Calculated properties

Mg2PdO4 (space group Cmmm) by r²SCAN (remark: doubtful) -> mean electron mass 0.74 m_e
InAgSb (space group No. 69) by r²SCAN (remark: doubtful: it relaxed to a cell whose proportions differ from the given one's by over 8%) -> density of states within about 0.2 eV of the Fermi level 0.429 states/eV per atom, Drude plasma energy (mean over directions) 5.795 eV, resistivity times mean free path, ρλ (mean over directions) 13.42 10⁻¹⁶ Ω m²
Ga2ScY (space group No. 38) by HSE -> calculated band gap 0.00 eV
L12 Ni3Ge (space group No. 221), ε_[111] = +1.6%, uniaxial by PET-OMat-S (machine-learned potential) -> energy relative to the unstrained cell 2.430 meV/atom, uniaxial stress, positive in tension 4.231 GPa
GeTiO4 (space group No. 9), +2% biaxial strain parallel to (100) by r²SCAN (remark: doubtful: the cells may differ in a second way, such as a distortion that only some of them made, so their differences needn't come from the stated change) -> volume 20.8 Å³/atom
HfTaGa (space group Fmmm) by WC -> density of states within about 0.2 eV of the Fermi level 0.403 states/eV per atom
VTa2N3 (space group No. 190) by GGA-PBEsol -> energy of formation -1.25 eV/atom
V3W2 (space group No. 69) by MACE-MPA-0 (machine-learned potential) -> shear modulus (Hill average) 82.57 GPa, Young's modulus (Hill average) 223.4 GPa, Poisson's ratio (Hill average) 0.353, longitudinal speed of sound in a polycrystal 5.560 km/s, transverse speed of sound in a polycrystal 2.651 km/s, elastic Debye temperature 362.3 K
Mg3ZnO4 (space group P3m1), -0.75% biaxial strain in the (0001) plane by rigid-ion Morse (force field) -> volume 11.9 Å³/atom
ilmenite-type magnesium metagermanate, ε_[0001] = -3%, uniaxial by r²SCAN -> volume 9.5 Å³/atom; vs expt.: unstrained MgGeO3 (R-3): volume 9.67 Å³/atom (diffraction)
Ca3Ga3Si2NbO14 (space group P321) by SevenNet-l3i5 (machine-learned potential) -> energy of formation -2.60 eV/atom
LaGeS (space group P4/nmm) by r²SCAN -> density of states within about 0.2 eV of the Fermi level 0.408 states/eV per atom, Drude plasma energy (mean over directions) 5.121 eV, Drude plasma energy (in the basal plane) 6.230 eV, Drude plasma energy (along c) 1.022 eV, resistivity times mean free path, ρλ (mean over directions) 17.07 10⁻¹⁶ Ω m², resistivity times mean free path, ρλ (in the basal plane) 11.72 10⁻¹⁶ Ω m²
Sn2Pb3SeTe4 (space group No. 107) by r2SCAN+SOC -> volume 33.2 Å³/atom
Al3Au5AgZr3 (space group No. 44) by GGA-PBEsol -> volume 17.7 Å³/atom
ordered La3PSe1.5S0.5 (space group No. 5) by r²SCAN -> mean distance from Se to its 6 nearest neighbours 3.071 Å, mean distance from S to its 6 nearest neighbours 3.007 Å
SnCuZr (space group No. 187) by SCAN -> volume 18.6 Å³/atom